{"compound": "MgZn3O4", "space_group": "Amm2", "system": "(010) surface, 11.9 Å film", "method": "PBE+D3", "ionisation energy [eV]": 5.9}
{"compound": "Hf3ZrO8", "space_group": "No. 121", "system": "neutral vacancy on the hafnium sublattice (site 1 of 2), 24-atom supercell, elemental reference states", "method": "MACE-MPA-0+D3(BJ) (machine-learned potential)", "formation energy [eV]": 16.5}
{"compound": "WAl4", "space_group": "No. 87", "method": "DFT (PBE)", "unit-cell parameter a [Å]": 6.568, "cell parameter along the c axis [Å]": 3.586, "volumetric mass density [g/cm^3]": 6.265, "average distance from each atom to its closest neighbor [Å]": 2.667, "minimum distance between any two atoms [Å]": 2.648, "measured": "WAl4 (Cm): density 6.04 g/cm³ (X-ray)"}
{"compound": "Y3Au2", "space_group": "No. 127", "system": "neutral vacancy on the yttrium sublattice (14-fold site), 30-site supercell", "method": "DFT (PBEsol)", "mean density of states in a window of roughly ±0.4 eV centred on EF [states/eV per atom]": 1.021}
{"compound": "TlInBi2", "space_group": "No. 51", "method": "DFT (r2SCAN)", "mean density of states in a window of roughly ±0.4 eV centred on EF [states/eV per atom]": 0.440}
{"compound": "HfN", "space_group": "No. 71", "method": "MACE-MPA-0 (machine-learned potential)", "volume per atom [Å3/atom]": 12, "measured": "HfN (Fm-3m): volume 11.53 Å³/atom (diffraction)"}
{"compound": "HfSnS4", "space_group": "P3m1", "system": "Cl substituting for S (site 3 of 4), 1 in 16", "method": "r2SCAN+D3(BJ)", "remark": "doubtful", "total magnetic moment per cell [μ_B]": 0.334, "largest on-site spin moment [μ_B]": 0.062}
{"compound": "GeSi2N4", "space_group": "Pm", "system": "neutral N vacancy (site 5 of 8), 28-atom cell", "method": "DFT (PBE)", "remark": "doubtful", "total magnetic moment per cell [μ_B]": 0.450, "largest on-site spin moment [μ_B]": 0.061}
{"compound": "tetragonal LiInO2", "system": "mercury substituting for indium, 1/8 substitution", "method": "DFT (PBE)", "remark": "doubtful: the moment doesn't fit the electron count, so bands are partly filled on this k-mesh", "total magnetic moment per cell [μ_B]": 0.775, "largest on-site spin moment [μ_B]": 0.126}
{"compound": "Cs2CdPbF6", "space_group": "No. 225", "system": "neutral vacancy on the cadmium sublattice, 40-atom supercell, elemental reference states", "method": "DFT-LDA", "remark": "doubtful: it includes the strain energy of another functional's geometry", "formation energy [eV]": 5.1}
{"compound": "BN", "space_group": "No. 187", "method": "rev-vdW-DF2", "E_f [eV atom⁻¹]": -1.4, "measured": "BN (hexagonal, P63/mmc): formation enthalpy -254.4 kJ/mol (298 K)"}
{"compound": "alpha-Ga2O3", "system": "(0001)-oriented surface, slab thickness = 11.2 Å", "method": "DFT-LDA", "ionisation energy [eV]": 7.0}